RbSc(SeO3)2 (P63mc)
functional: HSE06+D3
atomic volume: 16.1 Å^3/atom
measured: volume = 16.57 Å³/atom (298 K, diffraction)

rock salt barium monosulfide (#225)
functional: PBEsol, at 300 K with vibrations, on the crystal relaxed again in that
atomic volume: 32.1 Å^3/atom
measured: volume = 32.58 Å³/atom (diffraction)

chalcopyrite CuGaS2 (I-42d)
functional: DFT (r2SCAN)
atomic volume: 18.6 Å^3/atom
measured: volume = 18.75 Å³/atom (diffraction)

hexagonal erbium disilicide
functional: DFT-PBEsol
atomic volume: 18.1 Å^3/atom

rock-salt RbCl (Fm-3m)
functional: rVV10
atomic volume: 35.1 Å^3/atom
measured: volume = 35.63 Å³/atom (diffraction)

SnNb2O6 (C2/c)
functional: r²SCANh
atomic volume: 12.9 Å^3/atom
measured: volume = 12.87 Å³/atom (diffraction)

half-Heusler MnPtSn (F-43m)
functional: DFT (LDA)
atomic volume: 18.4 Å^3/atom
measured: volume = 20.47 Å³/atom (diffraction)

rock salt scandium(III) nitride (#225)
functional: r²SCAN0
atomic volume: 11.3 Å^3/atom
measured: volume = 10.94 Å³/atom (diffraction)

Li2In2SiS6 (#9)
functional: DFT-PBEsol
atomic volume: 21.6 Å^3/atom
measured: volume = 21.87 Å³/atom (296 K, diffraction)

α-silver gallate
functional: r²SCAN0
atomic volume: 11.8 Å^3/atom
measured: AgGaO2 (Pna21): volume = 13.59 Å³/atom (293 K, diffraction)

cubic scandium sesquioxide (#206)
functional: MS2
atomic volume: 11.9 Å^3/atom
measured: volume = 11.96 Å³/atom (diffraction)

baddeleyite-type hafnium(IV) oxide
functional: rev-vdW-DF2
atomic volume: 11.6 Å^3/atom
measured: volume = 11.53 Å³/atom (diffraction)